| crystal | symmetry | case | experiment | method | remark | result |
|---|---|---|---|---|---|---|
| indium monoarsenide | - | (110) slab, about 9 Å thick, with nitrogen in place of the outermost arsenic | - | PBEsol | - | ionisation energy 4.86 eV |
| HfSn2S5Se | P3m1 | - | - | HSE06@PBE | - | calculated largest Eg near the Fermi energy 1.505 eV; calculated energy gap between occupied and unoccupied states 1.505 eV |
| Si₃Ge₂Sn | P3m1 | As_{Ge} (site 1 of 2), x_As = 12.5% | - | PBEsol | doubtful | total magnetic moment per cell 0.258 μ_B; maximum atom-resolved spin moment 0.007 μ_B |
| TiVO₄ | Pmc2₁ | - | - | PBE | - | electronic density of states near the Fermi level (within about 0.4 eV) 0.223 states/eV per atom; electron spin polarization in an energy window around EF 76.39 %; maximum atom-resolved spin moment 1.004 μ_B |
| L10 NiFe | P4/mmm | (110) surface, 10.5 Å film | - | LDA | doubtful | electron spin polarization in an energy window around EF -40.61 % |
| InGe₂BiSe₅ | P3m1 | Sb_{Ge} (site 2 of 2), x_Sb = 12.5% | - | rev-vdW-DF2 | - | lattice constant a 4.025 Å; length of lattice vector c 16.46 Å; average distance from the impurity site to the 3 nearest atoms 2.737 Å; ΔV/V (per-atom volumes) 0.706 % |
| (10-10)-oriented potassium aluminium molybdate surface | P-3m1 | 9.7 Å thick | - | MS2 | - | ionisation energy 6.60 eV |
| vulcanite (cupric telluride) | - | 2D sheet, thickness of 2 layers | - | PBE+D3(BJ) | - | electronic density of states near the Fermi level (within about 0.2 eV) 0.317 states/eV per atom |
| Sc₂Ge₂S₅ | P-3m1 | - | - | GLLB-SC | - | calculated electronic band gap 1.55 eV |
| (11-20)-oriented SnPbGe₂ surface | P3m1 | 6.7 Å thick | - | PBE | - | average nearest-neighbour interatomic distance 2.741 Å; film thickness (nucleus to nucleus) 5.236 Å; smallest interatomic separation 2.708 Å |
| ordered TiSi₀.₅Ge₁.₅ | P2/c | - | - | PBEsol | - | smallest interatomic separation 2.576 Å |
| ScInGe₂O₇ | C2 | - | - | PBE | - | formation enthalpy -2.05 eV/atom |
| SnSi₂Ge₃C₆ | Cm | - | - | PET-OMAD-S (machine-learned potential) | - | atomic volume 12.0 Å^3/atom |
| ordered AlP₀.₂₅Sb₀.₂₅As₀.₅ | I-4 | - | - | PBEsol | - | volumetric mass density 3.594 g/cc; average nearest-neighbour interatomic distance 2.446 Å; lattice constant a 5.750 Å; length of lattice vector c 11.47 Å; mean As–neighbor distance (4 nearest neighbors) 2.470 Å; mean Sb–neighbor distance (4 nearest neighbors) 2.620 Å |
| (1 1 0)-oriented SnPbS₂ surface | P4/mmm | 5.9 Å thick | - | HSE06 | - | calculated minimum direct band gap 2.008 eV |
| ordered BaZr₀.₅Ti₀.₅O₃ | P4mm | Vac_{O}⁰ (next to 2 Zr), 40 atoms/cell | undoped BaZr0.5Ti0.5O3 (alloy, Pm-3m): band gap 3.3 eV (diffuse reflectance) | HSE06 | doubtful | calculated largest Eg near the Fermi energy 2.794 eV; total magnetic moment per cell 0.492 μ_B; maximum atom-resolved spin moment 0.029 μ_B |
| GaBAs₂ | P-4m2 | - | - | LDA | - | atomic volume 17.5 Å^3/atom |
| (0 0 1)-oriented ordered Hf₀.₅Zr₀.₅O₂ surface | P-42₁m | 19.3 Å thick | - | PBEsol | - | calculated electronic band gap 3.57 eV |
| Ba₂LaNbO₆ | C2/m | Vac_{La}⁰, 40 atoms/cell | - | PBEsol | - | total magnetic moment per cell 3 μ_B; maximum atom-resolved spin moment 0.510 μ_B |
| HfTi₂TaNb₂N₆ | Pmm2 | - | - | PET-OMAD-S (machine-learned potential) | - | highest Gamma-point phonon wavenumber of the calculated cell 631.9 cm⁻¹; enthalpy of mixing ΔH_mix from the Pmm2 end members HfTi₂Nb₃N₆ and HfTi₂Ta₃N₆ 2.811 meV/atom |
| platinum | - | (111) slab, about 14 Å thick, with copper in place of the outermost platinum | - | PBEsol | - | calculated electronic band gap 0.00 eV |
| BiSbS₃ | - | 2D sheet | - | vdW-DF-cx | - | ionisation energy 6.02 eV |
| AuTlI₄ | P2₁/c | 2D sheet, thickness of 2 layers | - | rev-vdW-DF2 | - | average nearest-neighbour interatomic distance 2.812 Å; thickness between the outermost atoms 10.35 Å; average interlayer distance d 6.518 Å |
| (11-20)-oriented CuInSSe surface | R3m | 6.0 Å thick | - | RPBE | - | ionisation energy 4.62 eV |
| ordered SnSe₀.₇₅S₁.₂₅ | - | 2D sheet | - | LDA | doubtful | CBM depth below vacuum 5.46 eV |
| ordered In₀.₅Al₀.₅P | Pmc2₁ | Al_{In}⁰, vs. pure elements, 32 atoms/cell | - | PBE | doubtful: it includes the strain energy of another functional's geometry | ΔEf -0.88 eV |
| Cd₂FeCoBr₈ | - | 2D sheet | - | LDA | - | ionisation energy 5.83 eV |
| galena (lead sulphide) | Fm-3m | (1 1 0) slab, 16.7 Å thick | - | PET-MAD-S 1.6 (machine-learned potential) | - | surface energy 0.34 J m⁻² |
| Ga₅AlP₂As₄ | R3 | - | - | HSE06@PBE | - | calculated largest Eg near the Fermi energy 1.637 eV; calculated energy gap between occupied and unoccupied states 1.637 eV |
| GaBN₂ | R3m | - | - | HSE06@PBE | - | calculated electronic band gap 4.14 eV |
| Fe2Ni3 | C2/m | - | - | EAM (force field) | without LO-TO splitting | top zone-centre optical mode 420 cm⁻¹ |
| ordered GaAs₀.₂₅P₀.₇₅ | P-43m | - | - | PBEsol | - | atomic volume 20.7 Å^3/atom |